LaGa2 [P6/mmm] / DFT (LDA) / computed band gap: 0.00 eV [experimental value: band gap 0 eV (a metal, no gap)]
Sc4AlN5 [I4/m] / LAK / computed band gap: 0.91 eV
LaAlSiO [P6_3mc], at p = 7.5 GPa / PBEsol+D3(BJ) / computed band gap: 0.42 eV
RbTe3 [C2/m], on the lattice of KTe3 / DFT-PBEsol / computed band gap: 0.00 eV
B2 calcium telluride / r2SCAN50 / computed band gap: 2.48 eV [experimental value: CaTe (Fm-3m): optical gap 4.1 eV]
Sn4C2TeSe [P-6m2] / HSE12 / computed band gap: 0.00 eV
C16H4Cl4N4 [P-1], at p = 1 GPa / SCAN+rVV10 / computed band gap: 1.74 eV
B4N2PSb [Cm], -2% biaxial strain in the (100) plane / DFT (LDA) / computed band gap: 0.00 eV
WHfS2Te2 [P-3m1], -1% (0001) biaxial strain / HSE06+D3(BJ) / computed band gap: 0.00 eV
Y6ScInN8 [P2/m], under biaxial strain of -1.5% in the (100) plane, other dimensions fixed / rSCAN / computed band gap: 0.85 eV
ScPd6Sb [P4/mmm] / BLYP / computed band gap: 0.00 eV
C2H8AtN [C2/m] / DFT (LDA) / computed band gap: 3.53 eV
MgLaNi2Ga2 [P-3m1], +2.4% (0001) biaxial strain / vdW-DF3-opt2 / computed band gap: 0.00 eV
CdSnBr6 [P-3] / DFT-HSE06 / computed band gap: 1.57 eV
HfNbTaTiC4 [P-1], -1.6% biaxial strain in the (100) plane / DFT-r2SCAN / computed band gap: 0.00 eV
HfV5 [Cmmm] / HSE12s / computed band gap: 0.00 eV
Ba2CaRuSe6 [I4/m] / PBEsol+DMFT / computed band gap: 0.00 eV
Ba2BiTaO6 [Pmm2], -2% [010] uniaxial strain / HSE06@PBE / computed band gap: 3.00 eV [experimental value: Ba2BiTaO6 (R-3): band gap 3.2 eV (film, 40 nm, optical absorption)]
ScPd6Ge2 [P-62m], cell parameters taken from ScPd6Sn2 / DFT-r2SCAN / computed band gap: 0.00 eV
Zr4HfAlN6 [C2/m] / DFT-HSE06 / computed band gap: 0.00 eV
α-silicon nitride, applied [0001]–[11-20] shear of +1.8% / v2-sregTM / computed band gap: 4.86 eV [experimental value: unstrained Si3N4 (P31c): optical gap 5.6 eV (powder, diffuse reflectance edge)]
MnFe6Ge [P-6m2], +3.6% [11-20] uniaxial strain / DFT-HSE06 / computed band gap: 0.00 eV
VMn2Ge [P4/mmm], -2.4% (100) biaxial strain / PBEsol+DMFT / computed band gap: 0.00 eV
LiAgCrO4 [I-4] / DFT-HSE06 / computed band gap: 2.79 eV
Ga2TeS [P4/mmm], cell parameters taken from Al2TeS / HSEsol / computed band gap: 0.00 eV
Hf3IrPdIn3 [P-6] / HSE03 / computed band gap: 0.00 eV
Ni2CuSn [Fm-3m], +1% [110] uniaxial strain / r2SCAN+SOC / computed band gap: 0.00 eV
S [Pnnm], -3% biaxial strain in the (001) plane / HSE06+D3(BJ) / computed band gap: 3.03 eV [experimental value: unstrained S (orthorhombic, Fddd): band gap 2.6 eV]
LuAlH6 [R-3m] / HSEsol / computed band gap: 2.78 eV
Pb7Se3Te4 [R-3m], +1.6% axial strain along [0001] at fixed cross-section / DFT-r2SCAN / computed band gap: 0.85 eV
Na2LiCa6N3Se3 [C2/m], +3% (100) biaxial strain / DFT-PBEsol / computed band gap: 0.73 eV
AgCd2InSe4 [Cm], cell parameters taken from AgCd2GaSe4 / AM05 / computed band gap: 0.00 eV